DFT results

portlandite calcium hydroxide by r2SCAN, Reuss's bound, as under hydrostatic pressure -> bulk modulus 34 GPa; vs experiment: bulk modulus = 37.8 GPa (powder, static compression)
clinopyroxene CrGe₂LiO₆ (space group P2₁/c) by r2SCAN+D4 -> bulk modulus 113 GPa
alpha-chromia by GGA-PBE -> bulk modulus 207 GPa; vs experiment: bulk modulus = 238 GPa (corundum type, Birch-Murnaghan fit, K' fixed at 4)
alpha-Sn (space group Fd-3m) by PBE+D3 -> bulk modulus 39 GPa; vs experiment: bulk modulus = 42.5 GPa (semiconducting form)